Simulation summary

compound  space group  case  theory  remark  result  lab value
TiFeMnO5  #8  -  PBEsol  -  lattice constant a 9.664 angstrom; b 3.707 angstrom; lattice parameter c 9.902 angstrom; density ρ 4.469 g/cc; mean NN distance 1.885 angstrom; β angle of the conventional unit cell 90.00 °  -
MnCuSb  #119  -  PBEsol  -  lattice constant a 4.240 angstrom; lattice parameter c 5.950 angstrom; density ρ 7.460 g/cc; mean NN distance 2.590 angstrom; smallest first-neighbour distance of copper 2.590 angstrom; maximum distance from Cu to its first-shell neighbors 2.590 angstrom  -
AlGaO3  #160  -  PBE+D3(BJ)  -  lattice constant a 3.018 angstrom; lattice parameter c 19.73 angstrom; density ρ 4.631 g/cc; mean NN distance 1.858 angstrom  -
Hf6Mn16Ge7  Fm-3m  -  PBE  -  lattice constant a 11.81 angstrom  -
alpha-SnS  -  -  rev-vdW-DF2  -  lattice constant a 11.35 angstrom; b 4.026 angstrom; lattice parameter c 4.314 angstrom; density ρ 5.082 g/cc; mean NN distance 2.648 angstrom  a = 11.19, b = 3.98, c = 4.33 Å (295 K, synchrotron powder XRD, on the paper's own axes), density 5.08 g/cm³ (orthorhombic)
ReMoWS6  -  2D sheet, uniaxial strain of +2.4% in the sheet plane, transverse to the shortest primitive vector  r²SCAN  -  lattice constant a 3.153 angstrom; b 17.20 angstrom; mean NN distance 2.392 angstrom; thickness t measured between outermost atomic centres 3.115 angstrom; smallest first-neighbour distance of tungsten 2.412 angstrom; maximum distance from W to its first-shell neighbors 2.417 angstrom  -
HfSi5C4Ge2  #25  -  PBE  -  lattice constant a 3.381 angstrom; b 3.393 angstrom; lattice parameter c 15.11 angstrom; density ρ 4.907 g/cc; mean NN distance 2.055 angstrom; smallest first-neighbour distance of germanium 2.303 angstrom  -
NiCoMo2P2  #189  (0001) biaxial strain, ε = +1%  PBE  -  lattice constant a 5.866 angstrom; lattice parameter c 7.491 angstrom; density ρ 8.289 g/cc; mean NN distance 2.301 angstrom; smallest first-neighbour distance of phosphorus 2.211 angstrom; maximum distance from P to its first-shell neighbors 2.424 angstrom  -
Al2In2NAs3  #6  uniaxially strained by +1.2% along [100]  LDA  -  lattice constant a 5.478 angstrom; b 3.786 angstrom; lattice parameter c 7.991 angstrom; density ρ 5.234 g/cc; mean NN distance 2.251 angstrom; smallest first-neighbour distance of arsenic 2.414 angstrom  -
MgSnO2  #99  -  rev-vdW-DF2  -  lattice constant a 3.868 angstrom; lattice parameter c 4.799 angstrom; density ρ 4.046 g/cc; mean NN distance 2.056 angstrom  -
Si2CGe  #160  -  PBEsol  -  lattice constant a 3.507 angstrom; lattice parameter c 17.68 angstrom; density ρ 3.726 g/cc; mean NN distance 2.040 angstrom  -
PbCaF4  #129  -  PBE+D3(BJ)  -  lattice constant a 4.446 angstrom; lattice parameter c 9.664 angstrom; density ρ 5.621 g/cc; mean NN distance 2.291 angstrom  -
MgLaScO4  I4mm  at 4 GPa  PBEsol  -  lattice constant a 3.765 angstrom; lattice parameter c 11.64 angstrom; density ρ 5.476 g/cc; mean NN distance 1.965 angstrom; smallest first-neighbour distance of scandium 2.013 angstrom; maximum distance from Sc to its first-shell neighbors 2.013 angstrom  -
AlGa3As2Sb2  #8  -  PBEsol  -  lattice constant a 13.80 angstrom; b 4.171 angstrom; lattice parameter c 7.227 angstrom; density ρ 5.103 g/cc; mean NN distance 2.505 angstrom; β angle of the conventional unit cell 100.0 °  -
MnCrMg2F10  #14  -  PBE+U  -  lattice constant a 7.674 angstrom; b 6.116 angstrom; lattice parameter c 8.530 angstrom; β angle of the conventional unit cell 116.3 °  -
MnTi9O20  #12  -  PBE+U  -  lattice constant a 13.56 angstrom; b 6.546 angstrom; lattice parameter c 7.203 angstrom; β angle of the conventional unit cell 94.60 °  -
S  P3121  -  PBE+D3(BJ)  doubtful  lattice constant a 4.269 angstrom  -
W2VCN2  #8  (010) biaxial strain, ε = -1.5%  PBEsol  -  lattice constant a 7.283 angstrom; b 2.865 angstrom; lattice parameter c 5.538 angstrom; density ρ 13.49 g/cc; mean NN distance 2.095 angstrom; smallest first-neighbour distance of carbon 2.101 angstrom  -
Mn6Li2NaO12  #147  -  PBE+U  -  lattice constant a 9.186 angstrom; lattice parameter c 2.901 angstrom  -
Nb2TaCN2  #12  pressure: 4 GPa  PBE  -  lattice constant a 16.34 angstrom; b 3.121 angstrom; lattice parameter c 5.399 angstrom; density ρ 10.39 g/cc; mean NN distance 2.199 angstrom; smallest first-neighbour distance of carbon 2.181 angstrom  -
Al4ZnMgO8  #216  (111) biaxial strain, ε = +0.75%  PBEsol  -  lattice constant a 8.131 angstrom; density ρ 4.023 g/cc; mean NN distance 1.927 angstrom; smallest first-neighbour distance of oxygen 1.919 angstrom; maximum distance from O to its first-shell neighbors 1.961 angstrom; strain along the (111) plane normal -0.403 %  -
Pt5Mo  #8  (001) biaxial strain, ε = +3%  LDA  -  lattice constant a 10.57 angstrom; b 2.835 angstrom; lattice parameter c 6.267 angstrom; density ρ 19.70 g/cc; mean NN distance 2.668 angstrom; smallest first-neighbour distance of molybdenum 2.616 angstrom  -
ZnFePBr  #6  (100) biaxial strain, ε = +1.6%  PBE  -  lattice constant a 6.874 angstrom; b 3.506 angstrom; lattice parameter c 7.245 angstrom; density ρ 5.058 g/cc; mean NN distance 2.454 angstrom; smallest first-neighbour distance of phosphorus 2.298 angstrom  -
wurtzite InSb  -  (0001) biaxial strain, ε = +1%  r²SCAN  -  lattice constant a 4.671 angstrom; lattice parameter c 7.582 angstrom; density ρ 5.485 g/cc; mean NN distance 2.852 angstrom; smallest first-neighbour distance of antimony 2.852 angstrom; maximum distance from Sb to its first-shell neighbors 2.856 angstrom  InSb (P63mc): a = 4.571, c = 7.522 Å (nanostructure, X-ray diffraction); unstrained InSb (zincblende, F-43m): density 5.8 g/cm³ (300 K)